Cadmium at the zinc position (Cd(Zn)) (site 2 of 2) in HgZnTe2 (space group P2) (sublattice concentration 1/6) was studied in HISS, where its calculated largest energy gap near the Fermi level equals 1.285 eV and its calculated electronic gap between occupied and empty levels equals 1.285 eV.

LiBr (space group P42/mnm) was studied in DD-r2SCANH, where its calculated largest energy gap near the Fermi level equals 7.934 eV and its calculated electronic gap between occupied and empty levels equals 7.934 eV. When LiBr (Fm-3m) is measured, the band gap is 7.6 eV.

A neutral aluminum-on-antimony antisite (Al(Sb)) (site 3 of 3) in Ga6AlAsSb6 (space group Imm2) (28-atom host supercell) was studied in DFT-HSE06, where its calculated largest energy gap near the Fermi level equals 0.315 eV and its calculated electronic gap between occupied and empty levels equals 0.000 eV.

Antimony at the sulfur position (Sb(S)) in BaLa2S4 (space group I-42d) (sublattice concentration 1/16) was studied in vdW-DF2, where its calculated largest energy gap near the Fermi level equals 0.724 eV and its calculated electronic gap between occupied and empty levels equals 0.000 eV.

Ir substituting for Si in 2H-SiC (space group P63mc) (4.17% Ir) was studied in DD-r2SCANH (remark: doubtful: the run may have ended in a false, metastable or unconverged electronic or spin state), where its calculated largest energy gap near the Fermi level equals 1.844 eV and its calculated electronic gap between occupied and empty levels equals 0.000 eV. Experiment gives undoped SiC (2H, P63mc) a band gap of 3.3 eV.

A neutral native beryllium interstitial (Be(i)) in NaLiBe2As2 (space group P-3m1) (54-atom host supercell) was studied in r2SCAN+D3(BJ) (remark: doubtful: the moment doesn't fit the electron count, so bands are partly filled on this k-mesh), where its calculated largest energy gap near the Fermi level equals 1.071 eV and its calculated electronic gap between occupied and empty levels equals 0.000 eV.

Iodine at the sulfur position (I(S)) (site 3 of 3) in TiSn3S7Se (space group R3m) (sublattice concentration 1/14) was studied in optB86b-vdW, where its calculated largest energy gap near the Fermi level equals 0.280 eV and its calculated electronic gap between occupied and empty levels equals 0.000 eV.

A neutral vacancy on the vanadium sublattice (v(V)) (5-fold site) in TaNbV2O10 (space group P1) (28-atom host supercell) was studied in DFT-HSE06 (remark: doubtful), where its calculated largest energy gap near the Fermi level equals 2.562 eV, its calculated electronic gap between occupied and empty levels equals 2.562 eV, its net spin magnetization integrated over the cell equals 1 μB and its maximum local spin moment equals 0.835 μB.